As measured, MgZnO2 (alloy, P63mc) has a band gap of 4.5 eV (film). Within HSE06@PBE, the (0 1 0) face of MgZnO2 (C2/m) (thickness t = 6.1 Å) is found to have a computed minimum direct energy gap of 2.671 eV. Experiment gives AlH3 (R-3c) an optical gap of 3.72 eV (powder, UV-vis diffuse reflectance absorption edge). Within HSE06@PBE, alpha-alane (aluminum trihydride) is found to have a computed minimum direct energy gap of 3.375 eV. A sheet of HfSn2S6 (R-3) (1 layer) was studied in PBE, where its computed minimum direct energy gap equals 1.139 eV. The (010) surface of AlGa2B3N6 (Cm) (8.6 Å film) was studied in r²SCAN (remark: doubtful: the cells may differ in a second way, such as a distortion that only some of them made, so their differences needn't come from the stated change), where its computed minimum direct energy gap equals 2.735 eV. Within PBEsol, the (1 0 0) face of Ga6P5As (C2) (thickness t = 17.6 Å) is found to have a computed minimum direct energy gap of 0.981 eV. Measurements on bulk CdS (P63mc) find a band gap of 2.42 eV. Within PBE0@PBE, the (11-20) face of wurtzite cadmium monosulfide (P63mc) (thickness t = 8.3 Å) is found to have a computed minimum direct energy gap of 3.526 eV. Within LDA, a two-dimensional (2D) nanosheet of PbSn3O4 (Amm2) (1 layer thick) is found to have a computed minimum direct energy gap of 2.706 eV. Within PW91, the (11-20) face of BaCaF4 (R-3m) (thickness t = 4.2 Å) (remark: doubtful) is found to have a computed minimum direct energy gap of 6.491 eV.